Calculated properties

| compound | space group | system | method | cell volume per atom [Å3/atom] | expt. |
|---|---|---|---|---|---|
| NbZrGe2Si8 | Amm2 | - | DFT (PBEsol) | 16.7 | - |
| HfZr3S8 | P4/mmm | - | DFT (PBEsol) | 19.6 | - |
| rhombohedral ScCuO<sub>2</sub> | - | -1.2% [0001] uniaxial strain | PET-OMAD-S (machine-learned potential) | 12.5 | unstrained ScCuO2 (R-3m): volume 12.75 Å³/atom (diffraction) |
| ScInGa2O6 | R3 | +2% uniaxial strain along [1-100] | SevenNet-0 (machine-learned potential) | 11.3 | - |
| AgSbBr<sub>4</sub> | R-3m, #166 | - | PBE+D3(BJ) | 27.9 | - |
| ZrTiN2 | C2/m | - | PET-MAD-S 1.6 (machine-learned potential) | 10.9 | - |
| InSe | I4/mcm, #140 | -2% [001] uniaxial strain | DFT (r2SCAN) | 28.1 | - |
| PtBiTe | P213 | - | DFT (PBE) | 25.8 | - |
| WMo<sub>2</sub>N<sub>3</sub> | P-3m1, #164 | +1% [0001] uniaxial strain | DFT (r2SCAN) | 10.1 | - |
| MoNbN<sub>2</sub> | P3m1, #156 | at 10 GPa | BLYP | 12.7 | - |
| Fe<sub>2</sub>GeSi | P2<sub>1</sub>, #4 | at 3 GPa | DFT (PBE) | 11.7 | - |
| SnGeO2 | P4/nmm | - | rev-vdW-DF2 | 16.0 | - |
| LuAlO3 | R-3c | - | DFT (PBEsol) | 9.9 | - |
| LaPt2Si2 | I4/mmm | - | DFT (PBEsol) | 17.9 | - |
| La<sub>4</sub>Ga<sub>2</sub>N<sub>5</sub> | C2/m, #12 | - | DFT (PBE) | 18.2 | - |
| alpha-LiH<sub>2</sub>N | - | -1.5% isotropic strain within the (110) plane | DFT (r2SCAN) | 7.7 | unstrained LiH2N (I-4): volume 8.15 Å³/atom (diffraction) |
| AlBN<sub>2</sub> | P3m1, #156 | - | DFT (PBEsol) | 8.2 | - |
| ZrNb<sub>2</sub>MoN<sub>4</sub> | P3m1, #156 | - | PET-OMat-S (machine-learned potential) | 11.2 | - |
| NaLaHf<sub>2</sub>O<sub>6</sub> | Amm2, #38 | at 6 GPa | DFT (PBE) | 13.4 | - |
| InBNSb | P3m1, #156 | -0.75% isotropic strain within the (11-20) plane | DFT (PBEsol) | 17.0 | - |
| Sc<sub>4</sub>InN<sub>5</sub> | R-3m, #166 | - | DFT (LDA) | 11.2 | - |
| Ga2AlAs3 | Cm | - | PET-OMat-S (machine-learned potential) | 23.7 | - |
| beta-ZrSi | Cmcm | -0.75% biaxial strain in the (010) plane | DFT (PBE) | 17.5 | unstrained ZrSi (Cmcm): volume 17.49 Å³/atom (diffraction) |
| MgZn<sub>3</sub>F<sub>8</sub> | Immm, #71 | - | MACE-MPA-0 (machine-learned potential) | 12.1 | - |